1. In4P2SbAs (space group P-4m2), 1 + 1 superlattice: DFT-PBE formation energy -0.17 eV per atom
2. HfSTe, two-dimensional structure, two layers, parallel, S over Hf: LDA (VWN) density of states within about 0.2 eV of the Fermi level 0.337 states/eV per atom
3. wurtzite AlP (space group P63mc): DFT-PBEsol theoretical band gap 1.82 eV; vs experiment: AlP (phase not stated): band gap = 2.5 eV (at 0 or 4 K)
4. YRhAs (space group I4_1md): PET-OMat-S (machine-learned potential) elastic constant C44 33.78 GPa, highest zone-centre vibration of the computed cell 263.0 cm⁻¹, Poisson's ratio (Hill average) 0.389, longitudinal speed of sound in a polycrystal 4.493 km/s, transverse speed of sound in a polycrystal 1.913 km/s, elastic Debye temperature 236.2 K
5. PbSe, sheet, two layers, parallel, Pb over a hollow: DFT (LDA) (remark: doubtful) electron affinity 5.82 eV
6. Ta3Nb3C2N4 (space group Pmm2), 1 + 1 superlattice: DFT-PBEsol volume 10.8 Å³ per atom
7. SnGe3Te2Se2 (space group Pm): rev-vdW-DF2 formation energy -0.17 eV per atom
8. HgGeO3 (space group R-3c): MACE-MPA-0 (machine-learned potential) shear modulus (Hill average) 77.16 GPa, Young's modulus (Hill average) 200.5 GPa, elastic constant C11 302.2 GPa, elastic constant C12 131.3 GPa, elastic constant C13 90.22 GPa, elastic constant C33 278.1 GPa
9. Fe2CuPtNi4 (space group P2/m), 1 + 1 superlattice: DFT-PBE density 10.44 g/cm³, mean distance to the nearest neighbour 2.514 Å, lattice constant a 4.416 Å, lattice constant b 2.603 Å, lattice constant c 8.488 Å, β of the conventional cell 99.31 °
10. OsAsP (space group P2/m), 1 + 1 superlattice: DFT-PBEsol density 10.41 g/cm³, mean distance to the nearest neighbour 2.386 Å, lattice constant a 5.268 Å, lattice constant b 2.964 Å, lattice constant c 6.051 Å, β of the conventional cell 91.99 °
11. BaSrTi2O6 (space group Pmma), 2 + 2 superlattice: revPBE electron effective mass 0.57 electron masses
12. Ti2TaNbMo4 (space group P2/m), 1 + 1 superlattice: MACE-MPA-0 (machine-learned potential) shear modulus (Hill average) 65.02 GPa, Young's modulus (Hill average) 177.0 GPa
13. VSSe, two-dimensional structure, two layers, turned 180°, Se over V: PBE+D3(BJ) lattice constant a 3.223 Å, mean distance to the nearest neighbour 2.386 Å, height between the outermost atoms 9.005 Å, spacing of the two layers' centres 5.941 Å
14. InGa2N3 (space group Imm2): DFT-PBE hole mass (harmonic mean over directions) 0.189 m_e
15. LiCuClBr (space group Pm), 1 + 1 superlattice: DFT (LDA) shear modulus (Hill average) 6.69 GPa, Young's modulus (Hill average) 19.01 GPa, highest zone-centre vibration of the computed cell 409.1 cm⁻¹, Poisson's ratio (Hill average) 0.421, longitudinal speed of sound in a polycrystal 3.604 km/s, transverse speed of sound in a polycrystal 1.328 km/s
16. ZrSSe, two-dimensional structure, two layers, parallel, Se over Se: DFT-PBE electron affinity 5.30 eV
17. HfNbCN (space group P3m1): AM05 density of states within about 0.4 eV of the Fermi level 0.199 states/eV per atom
18. LiBiTe2 (space group I4_1/amd): AM05 formation energy -0.48 eV per atom
19. WSeS (space group R3m), 1 + 1 superlattice: DFT (LDA) theoretical band gap 0.76 eV; vs experiment: WSeS (R3m): optical gap = 1.77 eV (film, 1 layer, 295 K, micro-photoluminescence peak)
20. Ti2TaVMo2 (space group Pmma), 2 + 2 superlattice: DFT-PBEsol volume 16.0 Å³ per atom
21. InGaS2, sheet, two layers, parallel, S over a hollow: DFT (LDA) (remark: doubtful) ionization energy 5.88 eV
22. InAlAsSb (space group Pmm2): DFT-PBEsol volume 28.3 Å³ per atom
23. In2BiSbSe4 (space group C2/m): DFT-PBEsol formation energy -0.33 eV per atom
24. MoWSe3Te (space group P3m1), 1 + 1 superlattice: PBE+D3(BJ) density 8.557 g/cm³, mean distance to the nearest neighbour 2.566 Å, lattice constant a 3.331 Å, lattice constant c 13.01 Å, mean distance from W to its 6 nearest neighbours 2.546 Å, mean distance from Mo to its 6 nearest neighbours 2.615 Å
25. NbSSe (space group P-6m2): DFT (LDA) theoretical band gap 0.00 eV
26. NiVPt (space group P4/nmm), 1 + 1 superlattice: MACE-MPA-0 (machine-learned potential) bulk modulus 151 GPa
27. FeCoSb2PS (space group Pm), 1 + 1 superlattice: PET-OMat-S (machine-learned potential) volume 17.0 Å³ per atom
28. HfSe2, two-dimensional structure: DFT-PBE electron affinity 4.95 eV
29. PbSnSTe (space group R3m): optB88-vdW volume 31.4 Å³ per atom
30. AgIr (space group P4/mmm), 3 + 3 superlattice: DFT-PBE density 15.59 g/cm³, mean distance to the nearest neighbour 2.740 Å, lattice constant a 2.785 Å, lattice constant c 12.36 Å, mean distance from Ir to its 12 nearest neighbours 2.772 Å, mean distance from Ag to its 12 nearest neighbours 2.888 Å
31. Sc2In (space group P63/mmc): vdW-DF2 (remark: doubtful: it includes the strain energy of another functional's geometry) formation energy -0.24 eV per atom
32. Cs2IBr (space group Pmma), 2 + 2 superlattice: PET-OMat-S (machine-learned potential) formation energy -1.75 eV per atom